Calculated properties

KTaO3 (Pm-3m) | r²SCAN | calculated direct gap E_g,dir 3.238 eV; vs expt.: smallest direct gap = 4.35 eV (single crystal, spectroscopic ellipsometry)
rhombohedral TiCoAl2 (R3m) | PET-OMat-S (machine-learned potential) | elastic modulus C44 22.61 GPa | ν_VRH 0.412 | longitudinal sound velocity v_l (polycrystalline) 5.361 km/s | v_t (polycrystal) 2.074 km/s | Debye temperature from elastic wave velocities 286.1 K
trigonal ordered Mg0.25Zn0.75S (P3m1), uniaxial strain ε = -3.6% along [0001] | HSE06@PBE | calculated band gap 3.5 eV; vs expt.: Mg0.25Zn0.75S (alloy, P63mc): band gap = 3.95 eV (film, 300 K, optical transmission)
tetragonal TaVO5 (I4mm) | MACE-MPA-0 (machine-learned potential) | mean atomic volume 18 A^3/atom; vs expt.: TaVO5 (Pnma): volume = 16.19 Å³/atom (diffraction)
monoclinic TlTi5Se8 (C2/m), external pressure of 1 GPa | PET-MAD-S 1.6 (machine-learned potential) | mean atomic volume 21 A^3/atom; vs expt.: TlTi5Se8 (C2/m) at ambient pressure: volume = 21.22 Å³/atom (diffraction)
hcp Pd (P63/mmc) | GGA-PBEsol | density 12.11 g/cm^3 | average nearest-neighbor distance 2.718 Å | a 2.718 Å | length of lattice vector c 4.563 Å | average of the 12 shortest interatomic distances from the Pd site 2.744 Å; vs expt.: Pd (Fm-3m): density = 12 g/cm³ (near STP)
trigonal SnSi5C6 (P3m1), uniaxial strain ε = +1.6% along [0001] | GGA-PBE | CBM effective mass 0.43 m₀
tetragonal LaNdCuO4 (I4mm) | r²SCAN | net spin moment 0.4 μ_B/atom
monoclinic Ba2SrTi3O9 (Pm), under biaxial strain of +1.6% in the (001) plane | GGA-PBE | total energy per atom referenced to zero strain 2.631 meV per atom | mean in-plane stress (negative in compression) 2.042 GPa
Ti3NiSi4 (Pm), at 7.5 GPa | GGA-PBE | density of states at the Fermi energy 0.481 states/eV per atom
L10 PtZn (P4/mmm), under biaxial strain of +1% in the (001) plane | LDA | average DOS within approximately ±0.2 eV of the Fermi level 0.203 states/eV per atom | Fermi-surface average of v_F 11.22 10⁵ m/s | total energy per atom referenced to zero strain 0.762 meV per atom
monoclinic ordered Cd0.5Zn0.5WO4 (P2), under biaxial strain of -1.5% in the (100) plane | GGA-PBEsol | distance from O to its farthest first-shell neighbor 2.426 Å | strain perpendicular to the (100) plane 1.618 %
monoclinic ZrNbO4 (P21) | LDA (remark: doubtful) | average DOS within approximately ±0.4 eV of the Fermi level 0.396 states/eV per atom
tetragonal Co3Pt2Cu3 (P4mm) | GGA-PBEsol | a 3.645 Å | length of lattice vector c 7.262 Å | density 13.04 g/cm^3 | average nearest-neighbor distance 2.518 Å | shortest Co–X distance (X in the first shell) 2.435 Å | distance from Co to its farthest first-shell neighbor 2.674 Å
trigonal ordered Mg0.75Hg0.25Se0.25S0.25Te0.5 (P3m1) | GGA-PBEsol | density 4.580 g/cm^3 | average nearest-neighbor distance 2.600 Å | a 4.365 Å | length of lattice vector c 14.06 Å | average of the 4 shortest interatomic distances from the Mg site 2.648 Å
trigonal ordered In0.75Ga0.25Se0.5S0.5 (P3m1), under biaxial strain of -1% in the (0001) plane | PET-OMat-S+D3(BJ) (machine-learned potential) (remark: without LO-TO splitting) | highest phonon wavenumber at q = 0 (without LO–TO splitting) 287 cm-1
monoclinic Be2NiZnAl2 (Pm), external pressure of 4 GPa | LDA | average DOS within approximately ±0.4 eV of the Fermi level 0.315 states/eV per atom
rhombohedral YZnFeO4 (R3m) | GGA-PBEsol | density 5.338 g/cm^3 | average nearest-neighbor distance 1.969 Å | a 3.478 Å | length of lattice vector c 24.42 Å | average of the 6 shortest interatomic distances from the Y site 2.251 Å
tetragonal Fe6PtNi (P4/mmm), under biaxial strain of -2.25% in the (110) plane | SCAN | average DOS within approximately ±0.2 eV of the Fermi level 0.631 states/eV per atom | spin polarization near E_F -60.61 % | highest spin moment of any atom 2.942 μ_B
orthorhombic SrPbIr2O6 (Pmn21) | GGA-PBE | heat of formation -1.2 eV/atom
NbZrN2 (P-6m2) | PET-MAD-S 1.6 (machine-learned potential) | mean atomic volume 11 A^3/atom
monoclinic ordered Zr1.5Ti0.5N (Pm), under biaxial strain of -2.4% in the (010) plane | PET-MAD-S 1.6 (machine-learned potential) | total energy per atom referenced to zero strain 19.39 meV per atom | mean in-plane stress (negative in compression) -8.852 GPa
trigonal ordered In0.5Ga1.5BAs3 (P3m1) | PET-OMAD-S (machine-learned potential) (remark: without LO-TO splitting) | highest phonon wavenumber at q = 0 (without LO–TO splitting) 596 cm-1
orthorhombic MnCo2B (Pnma) | SCAN | net spin moment 1.4 μ_B/atom